Lattice constant a, by material and method

### hcp Hf (P63/mmc)
| source | value | notes |
|---|---|---|
| PBE | 3.202 Å | calculated |
| LDA | 3.119 Å | calculated |
| PBEsol | 3.157 Å | calculated |
| r²SCAN | 3.195 Å | calculated |
| PBE0 | 3.22 Å | calculated |
| expt. | 3.188 Å | α, hcp, 273 K |

### CuAl2-type Ta2Ni (I4/mcm)
| source | value | notes |
|---|---|---|
| LDA | 6.121 Å | calculated |
| r²SCAN | 6.189 Å | calculated |
| PBE | 6.231 Å | calculated |
| PBEsol | 6.162 Å | calculated |
| expt. | 6.197 Å | diffraction |
| expt. | 6.216 Å | diffraction |

### vacancy-ordered double perovskite Rb2PtCl6 (Fm-3m)
| source | value | notes |
|---|---|---|
| r²SCAN | 9.975 Å | calculated |
| PBEsol | 9.884 Å | calculated |
| PBE | 10.22 Å | calculated |
| HSE06 | 10.14 Å | calculated |
| expt. | 9.9 Å | K2PtCl6 type (J1_1) |
| expt. | 9.88 Å | K2PtCl6 type |

### MgPr4Ni (F-43m)
| source | value | notes |
|---|---|---|
| PBE | 14.14 Å | calculated |
| expt. | 14.037 Å | X-ray diffraction |